First-principles data

Compound  Symmetry  experiment  Method  Result
RbCdIn$_6$  P4/mmm  -  r²SCAN  width of hyperbolic range 0.00 eV; mean interband ε2 from 800 to 2500 nm 52
Cu$_2$Au$_6$Ge  C2/m  -  r²SCAN  interband ε2 (0.5 eV) 98; interband ε2 (0.75 eV) 53; interband ε2 (1 eV) 37; interband ε2 (1.25 eV) 28; interband ε2 (1.5 eV) 22; interband ε2 (2 eV) 13
Gd$_3$CuAl$_3$Ge$_2$  P-62m  -  r²SCAN  nearest neighbours (Cu–Al) 2.65 Å; nearest neighbours (Al–Ge) 2.79 Å; nearest neighbours (Gd–Cu) 2.84 Å
Y$_2$Cr$_3$O$_{12}$  Fddd  -  r²SCAN  electrons per atom (filled shells, Y 4d) 1.1; band centre from the valence band top (filled shells, Y 4d) -2.95 eV; electrons per atom (filled shells, Cr 3d) 3.9; band centre from the valence band top (filled shells, Cr 3d) -3.80 eV; electrons per atom (filled shells, O 2p) 4.7; band centre from the valence band top (filled shells, O 2p) -2.22 eV
TiP$_2$  P4/nmm  -  r²SCAN  resistivity times mean free path along worst axis 53.0 ×10⁻¹⁶ Ω m²
YPd2Al  P63/mmc  -  r²SCAN  interband ε2 (3 eV) 9.4; interband ε2 (5 eV) 6.0
Ca$_6$Pt$_2$Au  Immm  -  r²SCAN  absorption of a small sphere in water (400 to 700 nm) 51 μm²/μm³; absorption of a small sphere in water (700 to 1350 nm) 4.9 μm²/μm³
FeNi  Pnma  FeNi (P4/mmm): volume = 11.49 Å³/atom (diffraction)  r²SCAN  volume 11.3 Å³/atom